Simulation summary

crystal, symmetry, theory, average volume per atom [Å^3/atom], expt.
O4PtSi, #2, r²SCAN, 12.4, -
Bi4Li2Se7, #166, r²SCAN+D4, 26.8, -
BiIrO5Y, #14, r²SCAN+rVV10, 12.8, -
AgCrS2, P63mc, r²SCAN, 18.4, AgCrS2 (R3m): volume = 18.11 Å³/atom (diffraction)
AgLuSrTe3, #11, r²SCAN+rVV10, 30.5, -
IrTaNbO7, Pna21, r²SCAN+rVV10, 11.5, -
Fe2HKMn4O12, #12, r²SCAN+U, 10.6, -
FeO6SnTi, #163, r²SCAN+U+rVV10, 10.9, -
In3N5Y2, #160, r²SCAN, 15.6, -
Sr2CuNiCoFeN4, P-1, r²SCAN, 15.6, -
Ga4Si, #194, r²SCAN, 20.9, -
antiperovskite lithium oxybromide, #221, r²SCAN, 12.3, volume = 13.35 Å³/atom (diffraction)
Ni4Si3, #220, r²SCAN, 11.8, -
Mn2Ni3Si3, #11, r²SCAN, 12.0, -
N3TiW, #62, r²SCAN, 9.2, -
FGa2HMg2MnO19P4V3, #6, r²SCAN+U, 12.1, -
Ag3Sb3Sc2, #166, r²SCAN+rVV10, 22.4, -
AsTeF, P21, r²SCAN+rVV10, 24.7, -
MnFe5B3, Cmcm, r²SCAN, 9.4, -
MoNaO6Re2, #2, r²SCAN+rVV10, 11.6, -
NdTa2Zr3, #25, r²SCAN, 23.2, -
Ba8MgCr2TiRu4O24, P4/mmm, r²SCAN, 12.7, -
CrF4Zn, #143, r²SCAN+U, 12.1, -
O5Pd2TiTl, #51, r²SCAN, 12.7, -
Pd3Te2, #34, r²SCAN+rVV10, 21.4, -
CoCs2NiO4, #5, r²SCAN+U, 18.1, -
C2FeHf2V3, #99, r²SCAN, 13.3, -
FeLaNaO4, #129, r²SCAN+U, 12.9, -
BLaRh, #12, r²SCAN, 18.8, -
Ge3MoN3, #2, r²SCAN, 13.8, -
Bi2Fe4O9, R-3c, r²SCAN, 12.2, Bi2Fe4O9 (Pbam): volume = 13.43 Å³/atom (diffraction)
CuSiO3, Pnma, r²SCAN+U, 11.7, CuSiO3 (R-3): volume = 15.50 Å³/atom (diffraction)